DFT results

Al9Nb2Ti [#69] / DFT-HSE06 / formation energy -0.49 eV per atom
Ga6P2As3Sb [#25] / r2SCAN+rVV10 / formation energy -0.40 eV per atom
Ca2SrBaS8 [#3] / DFT-r2SCAN / formation energy -1.58 eV per atom
ordered CdS0.6Se0.4 [#119] / DFT-r2SCAN / formation energy -0.80 eV per atom
Ca2Nb2O7 [Cmc21] / r2SCAN+rVV10 / formation energy -3.22 eV per atom [measured: Ca2Nb2O7 (P21): formation enthalpy = -3.153 eV/atom (298.15 K)]
AlFeMnW [#216] / DFT-HSE06 / formation energy 0.35 eV per atom
RhRuZrZn [#216] / DFT-PBEsol / formation energy -0.52 eV per atom
BaSrSc2Se6 [Cm] / DFT-r2SCAN / formation energy -1.86 eV per atom
Cu4Pd3Ir [#123] / DFT-HSE06 (remark: doubtful: it includes the strain energy of another functional's geometry) / formation energy -0.03 eV per atom
NaScTe2 [#164] / vdW-DF2 / formation energy -1.27 eV per atom
RuTa2 [#139] / RPA@r2SCAN / formation energy -0.31 eV per atom
Li2AuPSe4 [#121] / MACE-MPA-0 (machine-learned potential) / formation energy -0.50 eV per atom
Ga2CaSiPN3 [#8] / OFR2 / formation energy -0.71 eV per atom
Pt3ZrS3Se5 [#6] / rVV10 / formation energy -0.62 eV per atom
Co2Sr3O6 [#139] / r2SCAN+rVV10 / formation energy -2.29 eV per atom
LiAgCaPbBr6 [R3] / AM05 (remark: doubtful: it includes the strain energy of another functional's geometry) / formation energy -1.27 eV per atom